Computed values

orthorhombic gadolinium osmium boride GdOs2B2 (space group Fddd) / r²SCAN / net moment: 1.39 μB/atom
orthorhombic W-Ni-Rh-Pt compound WNi2RhPt2 (space group Pmc21) / r²SCAN / net moment: 0.07 μB/atom
Y4Mg3Rh (space group P4/mmm) / r²SCAN / net moment: 0.00 μB/atom
Co3FeS8 (space group R-3) / r²SCAN / net moment: 0.25 μB/atom
rhombohedral lithium uranium vanadium selenide Li3U3VSe8 (space group R-3m) / r²SCAN / net moment: 0.67 μB/atom
cubic francium palladium fluoride FrPdF3 (space group Pm-3m) / r²SCAN / net moment: 0.00 μB/atom
K2AgNpCl8 (space group P2/m) / r²SCAN+rVV10 / net moment: 0.17 μB/atom
monoclinic Sr-Co-Ga compound SrCoGa (space group C2/m) / r²SCAN / net moment: 0.43 μB/atom
hexagonal B1 Te2 Ti6 (space group P-62m) / r²SCAN / net moment: 0.13 μB/atom
rhombohedral yttrium osmium bromide Y7OsBr12 (space group R-3) / r²SCAN+rVV10 / net moment: 0.05 μB/atom
orthorhombic Eu-Rh-In compound EuRhIn (space group Pnma) / r²SCAN / net moment: 2.32 μB/atom; vs experimental value: net moment = 2.23 μB/atom (give or take 0.1, in a field of 5.5 T, at 4 K, from the magnetisation)
NaLiPuO3 (space group P21/m) / r²SCAN / net moment: 0.67 μB/atom